First-principles data

As measured, Lu (P63/mmc) has a band gap of 0 eV (a metal, no gap). We ran r2SCAN on Lu (P63/mmc) and found that its theoretical band gap is 0.0 eV.
When LaAsO4 (I41/amd) (at 12 GPa) is calculated with HSE06+D3(BJ)-ATM, the theoretical band gap is 6.3 eV.
We ran HSE06@PBE on ordered Ge0.75Si0.25O2 (P2/m) (+0.8% biaxial strain parallel to (010)) and found that its theoretical band gap is 3.9 eV.
Experimentally, Ba1 O3 Sn1 (cubic perovskite, Pm-3m) has a band gap of 2.99 eV (single crystal, 298 K, indirect, melt-grown, undoped, optical absorption). When Ba1 O3 Sn1 (P6_3/mmc) is calculated with PBE, the theoretical band gap is 2.3 eV.
In experiments on HfSiO4 (amorphous), the band gap is 6.0 eV. When reidite-type HfSiO4 is calculated with PBEsol, the theoretical band gap is 5.0 eV.
When Ge1 O8 Si2 Sn1 (Pm) (biaxially strained by +1.5% in the (001) plane, cell otherwise fixed) is calculated with r²SCAN+D3(BJ)-ATM, the theoretical band gap is 2.9 eV.
We ran HSE06@PBE on C2 Cs2 Pd1 (P-3m1) and found that its theoretical band gap is 2.7 eV.
Measurements on Mg0.5Zn0.5O (alloy) find a band gap of 4.5 eV (film). When ordered Mg0.5Zn0.5O (Pmc2_1) ([001], [100] shear strain component = +1.5%) is calculated with PBEsol, the theoretical band gap is 2.0 eV.
We ran GW (G0W0 from PBE) on Al2SeS (P-3m1) and found that its theoretical band gap is 2.1 eV.
We ran rev-vdW-DF2 on MoPt9 (P-6m2) (on the lattice of MoRu9) and found that its theoretical band gap is 0.0 eV.
When O3 Sr1 Ti1 (cubic perovskite, Pm-3m) is measured, the band gap is 3.2 eV. When O3 Sr1 Ti1 (P6_3/mmc) is calculated with r²SCAN+D3(BJ), the theoretical band gap is 2.2 eV.
When Ga1 Li3 Sr1 Te4 (P-43m) is calculated with HSE06, the theoretical band gap is 1.7 eV.
As measured, O5 Ta2 (phase not stated) has a band gap of 3.9 eV. When O5 Ta2 (Cmmm) (Cmmm starting structure) is calculated with r2SCAN, the theoretical band gap is 2.3 eV.
We ran PBE on As3 Ga2 In4 P3 (Cm) and found that its theoretical band gap is 0.4 eV.
We ran r2SCAN on Hf1 O9 Sr3 Ti2 (P4/mmm) (at 4 gigapascals) and found that its theoretical band gap is 2.3 eV.
When a two-dimensional crystal of S8 Sn3 V1 is calculated with LDA, the theoretical band gap is 0.0 eV.
We ran HSE06@PBE on Ge2 Hf1 N4 (Pm) (biaxially strained by +4.5% in the (010) plane, cell otherwise fixed) and found that its theoretical band gap is 2.2 eV.
When a two-dimensional crystal of Hf1 Se3 Te1 Ti1 is calculated with r2SCAN, the theoretical band gap is 0.0 eV.
We ran rVV10 on In2 O1 (Pn-3m) and found that its theoretical band gap is 0.0 eV.
We ran vdW-DF-C09 on Sc5Al3N8 (Pm) (-1.6% biaxial strain in the (001) plane) and found that its theoretical band gap is 0.4 eV.
As measured, unstrained AlN (wurtzite, P63mc) has a band gap of 6.02 eV (298 K). When wurtzite AlN (P6_3mc) (biaxially strained by -4.5% in the (11-20) plane, cell otherwise fixed) is calculated with GW (G0W0 from PBE), the theoretical band gap is 6.4 eV.
We ran HSE06@PBE on Cd1 O3 Zn2 (Cm) (ε_[100] = +1.5%, uniaxial) and found that its theoretical band gap is 1.7 eV.
When zinc-blende GeC (F-43m) is calculated with PBEsol, the theoretical band gap is 1.5 eV.
We ran TPSS on O1 Ti2 Zr1 (Cmmm) and found that its theoretical band gap is 0.0 eV.
In the lab, unstrained Cu2HgSnSe4 (stannite, I-42m) shows a band gap of 0.17 eV (300 K, direct). We ran rSCAN on stannite Cu2HgSnSe4 (I-42m) (ε_[001] = +4.5%, uniaxial) and found that its theoretical band gap is 0.0 eV.
When Ag1 Au1 Ba2 Sb2 (P-6m2) (with the lattice vectors of Ba2AgAuBi2) is calculated with PBE, the theoretical band gap is 0.0 eV.
We ran PBE on Ca2 O8 Te1 W1 (I-4) and found that its theoretical band gap is 3.0 eV.
We ran LDA on Na2NiAs2 (Cmcm) and found that its theoretical band gap is 0.0 eV.
As measured, Ag2 Bi1 O3 (Pnn2) has an optical gap of 1.25 eV (roughly, at an unstated temperature, by spectroscopic ellipsometry, on a polycrystal). When Ag2 Bi1 O3 (Pc) ([100], [010] shear strain component = +2.25%) is calculated with HSE03, the theoretical band gap is 1.4 eV.
We ran GFN1-xTB (tight binding) on a sheet of MoS2 (-2% uniaxial strain along a shortest lattice vector) and found that its theoretical band gap is 1.4 eV.
When Ga3 N1 P2 (Cmc2_1) (ε_[001] = +2.4%, uniaxial) is calculated with HSE06@PBE, the theoretical band gap is 2.3 eV.
We ran LAK on Cu1 Se2 Zn1 (R3m) (-1% biaxial strain parallel to (0001)) and found that its theoretical band gap is 0.0 eV.